{"formula": "As₂BiPb", "sg": "R3m, rhombohedral", "xc": "r²SCAN", "formation energy [eV/atom]": 0.02}
{"formula": "Ce₃P₅Ti", "sg": "P6₃/mcm, hexagonal", "xc": "PBE", "formation energy [eV/atom]": -1.30}
{"formula": "GdGe₃Ni", "sg": "Cmmm, orthorhombic", "xc": "r²SCAN", "largest atomic moment [μB]": 7.09, "magnetisation [T]": 0.00, "size of the spin polarisation at Fermi level [%]": 0.0, "lead of parallel spins over the best other order [meV per magnetic atom]": -6}
{"formula": "AlLa₂MnO₆", "sg": "C2/m, monoclinic", "xc": "r2SCAN+U", "density [g/cm³]": 6.53}
{"formula": "SmZn3", "sg": "P63/mmc", "xc": "PBE", "formation energy [eV/atom]": -0.32}
{"formula": "CsFe₂O₄Rb", "sg": "I4̄, tetragonal", "xc": "r²SCAN", "net magnetic moment [μB/atom]": 0.00}
{"formula": "Na₃S₄Sb", "sg": "P4₂/nmc, tetragonal", "xc": "r²SCAN", "density [g/cm³]": 2.33, "cohesive energy [eV/atom]": 3.00}
{"formula": "N₂TiZr", "sg": "R3̄m, rhombohedral", "xc": "HSE06", "computed band gap [eV]": 0.00}
{"formula": "AgBaS₃Tb", "sg": "C2/m, monoclinic", "xc": "r²SCAN", "formation energy [eV/atom]": -1.90}
{"formula": "CuO₂Zn", "sg": "C2/m, monoclinic", "xc": "r²SCAN", "computed band gap [eV]": 0.79}
{"formula": "stannite-type Cu₂S₄SiZn", "xc": "HSE06", "computed least direct gap [eV]": 2.55, "experimental value": "Cu2S4SiZn (wurtz-stannite, Pmn21): smallest direct gap 3.32 eV (300 K)"}
{"formula": "delta-Ni₃Ta", "xc": "r²SCAN", "bulk modulus [GPa]": 244}
{"formula": "Mn3FeGe4", "sg": "R3", "xc": "PBE", "formation energy [eV/atom]": -0.09}
{"formula": "CoF₆K₂Pd", "sg": "P2₁/m, monoclinic", "xc": "PBE", "density [g/cm³]": 3.96, "energy above competing phases [meV/atom]": 58, "cohesive energy [eV/atom]": 3.77}
{"formula": "F₄KTc", "sg": "P2₁/c, monoclinic", "xc": "r2SCAN+rVV10", "largest atomic moment [μB]": 2.24, "magnetisation [T]": 0.00, "lead of parallel spins over the best other order [meV per magnetic atom]": -27}
{"formula": "FO₃Tc", "sg": "P2₁/c, monoclinic", "xc": "PBE", "density [g/cm³]": 3.32, "energy above competing phases [meV/atom]": 27, "cohesive energy [eV/atom]": 5.00}
{"formula": "Fe₃Mo₂O₁₈V₃", "sg": "P2₁/m, monoclinic", "xc": "r²SCAN", "remark": "the magnetic order is undecided", "net magnetic moment [μB/atom]": 0.00}
{"formula": "NaO₂V", "sg": "P3m1, trigonal", "xc": "r²SCAN", "formation energy [eV/atom]": -2.38}
{"formula": "Ni2GeCl6", "sg": "Pnnm", "xc": "r2SCAN+U+rVV10", "spin polarisation of a current along its best direction [%]": 0.0, "largest altermagnetic splitting [eV]": 0.00, "mean altermagnetic splitting [eV]": 0.000, "lead of the best altermagnetic order over the best other [meV per magnetic atom]": -0.4}
{"formula": "Na2AuAs", "sg": "P3121", "xc": "r²SCAN", "volume [Å³/atom]": 24.4}
{"formula": "K₂S₃Ti", "sg": "C2/c, monoclinic", "case": "treated as non-magnetic", "xc": "PBE", "volume [Å³/atom]": 27.2}
{"formula": "EuFe₂P₂", "sg": "I4/mmm, tetragonal", "xc": "the Hubbard-I limit (on PBEsol, with multiplets scaled to measurement)", "f ion's valence in the Hubbard-I limit": 2}
{"formula": "BaO₆Ru₂", "sg": "F222, orthorhombic", "xc": "r²SCAN", "net magnetic moment [μB/atom]": 0.00}
{"formula": "Al₄CO₄", "sg": "Cc, monoclinic", "xc": "r²SCAN", "density [g/cm³]": 2.87, "energy above competing phases [meV/atom]": 20, "cohesive energy [eV/atom]": 6.19}
{"formula": "As₂CrCs₂", "sg": "Amm2, orthorhombic", "xc": "r2SCAN+rVV10", "largest atomic moment [μB]": 3.35, "magnetisation [T]": 0.00, "lead of parallel spins over the best other order [meV per magnetic atom]": -97.1}
{"formula": "BiCePd₆", "sg": "P4/mmm, tetragonal", "xc": "r²SCAN", "net magnetic moment [μB/atom]": 0.00}
{"formula": "H₅IrSr₂", "sg": "P4/nmm, tetragonal", "xc": "r²SCAN", "net magnetic moment [μB/atom]": 0.00}
{"formula": "ZrHgSnTe", "sg": "P4/nmm", "xc": "r²SCAN", "bulk modulus [GPa]": 50}
{"formula": "CaAu3Ge2", "sg": "Imma", "xc": "r²SCAN", "net magnetic moment [μB/atom]": 0.00}
{"formula": "Br₅Ge₂Rb", "sg": "Ama2, orthorhombic", "xc": "r2SCAN+rVV10", "density [g/cm³]": 4.12, "energy above competing phases [meV/atom]": 33, "cohesive energy [eV/atom]": 2.97}
{"formula": "Bi₂O₄SeTh", "sg": "P4/mmm, tetragonal", "xc": "r2SCAN+rVV10", "net magnetic moment [μB/atom]": 0.00}
{"formula": "NiAs-type SbTi", "xc": "r²SCAN", "density [g/cm³]": 6.39, "cohesive energy [eV/atom]": 4.18, "states at Fermi level [per eV per atom]": 0.83}